Simulation summary

| Formula | Symmetry | System | Theory | Volume [Å^3/atom] | measured |
|---|---|---|---|---|---|
| CNNbW | Pmm2 | - | DFT (LDA) | 10.3 | - |
| Ba2YInSe5 | Cmc21 | +4.5% biaxial strain in the (001) plane | DFT-PBEsol | 30.4 | unstrained Ba2YInSe5 (Cmc21): volume 29.37 Å³/atom (153 K, diffraction) |
| In2GaSb2As | Imm2 | - | DFT-PBEsol | 30.3 | - |
| O₉TeW₂ | Cmmm | - | DFT-PBEsol | 14.9 | - |
| vanadium tin selenide (VSnSe₄) | P3m1 | under biaxial strain of -2% in the (0001) plane | PBE+D3(BJ) | 22.2 | - |
| cadmium zinc selenide (Cd₃ZnSe₄) | P-43m | - | DFT-PBE | 28.1 | - |
| MgB2Ge2 | Pnnm | - | DFT-r2SCAN | 15.5 | - |
| magnesium zinc sulfide (MgZn₃S₄) | P3m1 | - | DFT-PBE | 20.9 | - |
| cadmium cobalt fluoride (CdCoF₄) | Cmmm | - | PET-OMat-S (machine-learned potential) | 14.0 | - |
| Mo | P63/mmc | - | DFT-r2SCAN | 16.0 | Mo (Im-3m): volume 15.57 Å³/atom (diffraction) |
| Ca3Hf3Pb2C2 | P-4m2 | - | DFT-r2SCAN | 21.0 | - |
| CN₄Ta₄V | Cm | uniaxial strain ∥ [001]: +3% | DFT-r2SCAN | 10.7 | - |